{"compound": "UB4", "space_group": "No. 127", "observed": "volume 9.97 Å³/atom (diffraction)", "method": "revTPSS", "mean atomic volume [Å³/atom]": 10}
{"compound": "EuIn2As2", "space_group": "No. 194", "observed": "volume 27.42 Å³/atom (90 K, diffraction)", "method": "r2SCANh", "mean atomic volume [Å³/atom]": 28}
{"compound": "K2Mg(CO3)2", "space_group": "No. 166", "method": "PBEsol, at 300 K with vibrations, on the crystal relaxed again in that", "mean atomic volume [Å³/atom]": 12}
{"compound": "K2AgIn3Se6", "space_group": "No. 15", "observed": "volume 29.69 Å³/atom (293 K, diffraction)", "method": "optB88-vdW", "mean atomic volume [Å³/atom]": 31}
{"compound": "tetragonal Ta5Si3", "observed": "volume 15.76 Å³/atom (diffraction)", "method": "BEEF-vdW", "mean atomic volume [Å³/atom]": 16}
{"compound": "Hf2SnC MAX phase", "space_group": "P63/mmc", "method": "r2SCAN+rVV10", "mean atomic volume [Å³/atom]": 17}
{"compound": "Ba2CuTeO6", "space_group": "No. 12", "observed": "Ba2CuTeO6 (I4/m): volume 13.50 Å³/atom (diffraction)", "method": "PBE", "remark": "it relaxed far from the starting structure", "mean atomic volume [Å³/atom]": 15}
{"compound": "cotunnite (PbCl2)", "observed": "volume 25.91 Å³/atom (diffraction)", "method": "PBE", "mean atomic volume [Å³/atom]": 28}
{"compound": "Li2ZnSnSe4", "space_group": "Pc", "observed": "volume 24.45 Å³/atom (296 K, diffraction)", "method": "HSE06", "mean atomic volume [Å³/atom]": 25}
{"compound": "LuNi", "space_group": "No. 62", "method": "r²SCAN", "mean atomic volume [Å³/atom]": 19}
{"compound": "CsCl-type LuPd", "observed": "volume 20.04 Å³/atom (diffraction)", "method": "r2SCAN+D4", "mean atomic volume [Å³/atom]": 20}
{"compound": "Eu3S4", "space_group": "No. 220", "observed": "volume 20.52 Å³/atom (diffraction)", "method": "rVV10", "mean atomic volume [Å³/atom]": 23}